| Crystal | Space group | Case | expt. | Method | Remark | Result |
|---|---|---|---|---|---|---|
| orthorhombic MgCaZn3O5 | Imm2, No. 44 | - | - | HSE06 | - | volume 12.9 Å³/atom |
| cubic Cs4I3F | Pm-3m, No. 221 | - | - | PBEsol | - | elastic Debye temperature 103.2 K |
| Ca2SnO4 | Pnma | - | Ca2SnO4 (Pbam): band gap 5.05 eV | HSE06 | - | theoretical band gap 4.13 eV |
| orthorhombic La2InGa3Al4 | Amm2, No. 38 | ε = +1.6% along [001], all other strain components zero | - | PBEsol | - | lowest optical phonon at the zone centre (negative if imaginary) 68.83 cm⁻¹ |
| hexagonal Sc4SnN2Se | P-6m2, No. 187 | - | - | LDA | - | formation energy -1.78 eV/atom |
| cubic CaAgSb | F-43m, No. 216 | - | - | PBEsol | - | formation energy -0.66 eV/atom |
| rhombohedral In2Al5As4P3 | R3m, No. 160 | -1% (0001) biaxial strain | - | PBEsol | doubtful | static dielectric constant 12.0 |
| trigonal Ga4AlBSb6 | P3m1, No. 156 | - | - | PET-MAD-S 1.6 (machine-learned potential) | without LO-TO splitting | highest zone-center phonon 538 cm-1 |
| hexagonal NaAlAsH | P63mc, No. 186 | pressurized to 12 GPa | - | PET-MAD-S 1.6 (machine-learned potential) | - | lowest optical phonon at the zone centre (negative if imaginary) 96.71 cm⁻¹ |
| hexagonal Rb4Na2PAs | P-6m2, No. 187 | - | - | r2SCAN | without LO-TO splitting | highest zone-center phonon 164 cm-1 |
| orthorhombic InAl2Sb3 | Pmn21, No. 31 | - | - | r2SCAN | - | bulk modulus 52 GPa |
| NbCo2 | Immm | - | - | PBEsol+SOC | - | magnetic moment 0.50 μB/atom |
| 4H-SnS2 | P63mc | - | - | CHGNet 0.3.0+D3(BJ) (machine-learned potential) | - | volume 22.5 Å³/atom |
| orthorhombic AlB4N5 | Imm2, No. 44 | -1% (001) biaxial strain | - | HSE06 | - | theoretical smallest direct gap 4.809 eV |
| Ti2MoS5Se | P3m1 | - | - | r2SCAN+rVV10 | - | volume 19.1 Å³/atom |
| BBr3 | P63/m | at 3 GPa | - | r2SCAN+D3(BJ) | - | lowest optical phonon at the zone centre (negative if imaginary) 49.72 cm⁻¹ |
| rhombohedral Sn2Ge3SiN8 | R3m, No. 160 | - | - | PBEsol | - | static dielectric constant 18.9 |
| trigonal Zn3Be3Se5Te | P3m1, No. 156 | - | - | r2SCAN | - | hole mass (harmonic mean over directions) 0.386 m_e |
| trigonal Ge2NiH6 | P-3m1, No. 164 | - | - | rVV10 | without LO-TO splitting | highest zone-center phonon 1225 cm-1 |
| monoclinic Sc3AsS2Se4 | Cm, No. 8 | uniaxial strain ε = +0.75% along [010] | - | MACE-MPA-0+D3(BJ) (machine-learned potential) | without LO-TO splitting | highest zone-center phonon 299 cm-1 |
| hexagonal HfPt2Ga | P63/mmc, No. 194 | at the lattice parameters of TiPt2Ga | - | r2SCAN | - | lowest optical phonon at the zone centre (negative if imaginary) 68.61 cm⁻¹ |
| rhombohedral Zn3Al2S5Se | R3, No. 146 | under biaxial strain of -1.5% in the (0001) plane, other dimensions fixed | - | EV93 | - | theoretical smallest direct gap 3.165 eV |
| rhombohedral KBr3 | R-3m, No. 166 | - | - | AFQMC | - | cohesive energy 2.172 eV/atom |
| MgZrAuZn | F-43m | - | - | WC | - | theoretical band gap 0.00 eV |
| orthorhombic Cr2InB2 | Cmmm, No. 65 | - | - | r2SCAN | - | lowest optical phonon at the zone centre (negative if imaginary) 115.6 cm⁻¹ |
| tetragonal MgTaIr2 | P4/mmm, No. 123 | - | - | r2SCAN | - | density of states within about 0.2 eV of the Fermi level 0.513 states/eV per atom; mean Fermi velocity 6.127 10⁵ m/s |
| monoclinic Be2ZnSe3 | Cc, No. 9 | +1.2% (001) biaxial strain | - | PBEsol | - | static dielectric constant 8.8 |
| tetragonal LiCuInAlTe4 | I-4, No. 82 | - | - | PET-MAD-S 1.6+D3(BJ) (machine-learned potential) | - | formation energy -0.59 eV/atom |
| SrZn2AgGa | I4mm | on the lattice of SrZn2InGa | - | HSE06 | - | density of states within about 0.2 eV of the Fermi level 0.453 states/eV per atom |
| monoclinic InGaAl2Sb3As | Cm, No. 8 | - | - | PET-OMat-S (machine-learned potential) | - | volume 29.9 Å³/atom |
| CuAl2-type Ta2Ni | - | - | volume 15.69 Å³/atom (diffraction) | mBEEF | - | volume 15.0 Å³/atom |
| ZrZn2Ge | P4/mmm | - | - | PET-MAD-S 1.6 (machine-learned potential) | - | volume 16.4 Å³/atom |